Simulation summary

MgCd2O3 [P-3m1], -0.75% biaxial strain in the (0001) plane / PET-OMat-S (machine-learned potential) / average κL at 300 K: 4.936 W/mK / phonon thermal conductivity κph in the plane normal to c at 300 K: 5.151 W/mK / c-axis κ_lat at 300 K: 4.507 W/mK / mean phonon thermal conductivity κph at 300 K, excluding phonon-isotope scattering: 4.998 W/mK
magnesium chloride [No. 186] / PET-OMAD-S+D3(BJ) (machine-learned potential) / average κL at 300 K: 7.186 W/mK / phonon thermal conductivity κph in the plane normal to c at 300 K: 10.24 W/mK / c-axis κ_lat at 300 K: 1.076 W/mK / mean phonon thermal conductivity κph at 300 K, excluding phonon-isotope scattering: 7.392 W/mK
cesium tetrachloropalladate(II) [No. 123] / PET-MAD-S 1.6+D3(BJ) (machine-learned potential) / average κL at 300 K: 0.783 W/mK / phonon thermal conductivity κph in the plane normal to c at 300 K: 0.703 W/mK / c-axis κ_lat at 300 K: 0.941 W/mK / mean phonon thermal conductivity κph at 300 K, excluding phonon-isotope scattering: 0.784 W/mK
chalcopyrite CuBS2 / DFT (PBEsol) / average κL at 300 K: 12.48 W/mK / phonon thermal conductivity κph in the plane normal to c at 300 K: 12.03 W/mK / c-axis κ_lat at 300 K: 13.40 W/mK / mean phonon thermal conductivity κph at 300 K, excluding phonon-isotope scattering: 12.67 W/mK
2H-zinc sulfide, +6.75% shear strain between [0001] and [11-20] / PET-OMat-S (machine-learned potential) / average κL at 300 K: 28.09 W/mK / phonon thermal conductivity κph in the plane normal to c at 300 K: 28.41 W/mK / c-axis κ_lat at 300 K: 27.44 W/mK / mean phonon thermal conductivity κph at 300 K, excluding phonon-isotope scattering: 30.20 W/mK; vs measured: ZnS (cubic, F-43m): thermal conductivity 27 W/(m K) (single crystal, undoped); unstrained ZnS (wurtzite, P63mc): thermal conductivity 27 W/(m K) (in the basal plane); unstrained ZnS (zincblende, F-43m): thermal conductivity 26.4 W/(m K) (273 K, mineral)
Zn2SSe [No. 156] / PET-MAD-S 1.6+D3(BJ) (machine-learned potential) / average κL at 300 K: 19.32 W/mK / phonon thermal conductivity κph in the plane normal to c at 300 K: 20.67 W/mK / c-axis κ_lat at 300 K: 16.61 W/mK / mean phonon thermal conductivity κph at 300 K, excluding phonon-isotope scattering: 20.28 W/mK
platinum disulfide [No. 227] / PET-OMAD-S+D3(BJ) (machine-learned potential) / average κL at 300 K: 44.46 W/mK / mean phonon thermal conductivity κph at 300 K, excluding phonon-isotope scattering: 45.68 W/mK; vs measured: PtS2 (P-3m1): thermal conductivity 85.6 W/(m K) (film, 4 nm, in the basal plane, 295 K, optothermal Raman)
Al4AsSb3 [No. 115], +1% uniaxial strain along [100] / PET-MAD-S 1.6 (machine-learned potential) / average κL at 300 K: 33.80 W/mK / phonon thermal conductivity κph in the plane normal to c at 300 K: 36.46 W/mK / c-axis κ_lat at 300 K: 28.49 W/mK / mean phonon thermal conductivity κph at 300 K, excluding phonon-isotope scattering: 34.60 W/mK
Mg6ZnO7 [I4/mmm], +1.6% biaxial strain in the (110) plane / DFT (r2SCAN) / average κL at 300 K: 18.40 W/mK / phonon thermal conductivity κph in the plane normal to c at 300 K: 21.92 W/mK / mean phonon thermal conductivity κph at 300 K, excluding phonon-isotope scattering: 19.22 W/mK
wakefieldite (yttrium orthovanadate) / PET-OMAD-S (machine-learned potential) / average κL at 300 K: 8.163 W/mK / phonon thermal conductivity κph in the plane normal to c at 300 K: 6.634 W/mK / c-axis κ_lat at 300 K: 11.22 W/mK / mean phonon thermal conductivity κph at 300 K, excluding phonon-isotope scattering: 8.174 W/mK; vs measured: thermal conductivity 7 W/(m K) (single crystal, along a, undoped, approximate literature average), thermal conductivity 8.9 W/(m K) (in the basal plane, 295 K, quasi-one-dimensional flash method), thermal conductivity 9.5 W/(m K) (single crystal, along c, undoped, approximate literature average)
GaBP2 [No. 115], -1% uniaxial strain along [001] / PET-OMAD-S (machine-learned potential) / average κL at 300 K: 83.04 W/mK / phonon thermal conductivity κph in the plane normal to c at 300 K: 95.00 W/mK / c-axis κ_lat at 300 K: 59.13 W/mK / mean phonon thermal conductivity κph at 300 K, excluding phonon-isotope scattering: 90.88 W/mK
delafossite YCuO2 [No. 166], +1.6% biaxial strain in the (0001) plane / DFT (PBEsol) (remark: doubtful) / average κL at 300 K: 16.44 W/mK / c-axis κ_lat at 300 K: 19.45 W/mK / mean phonon thermal conductivity κph at 300 K, excluding phonon-isotope scattering: 16.67 W/mK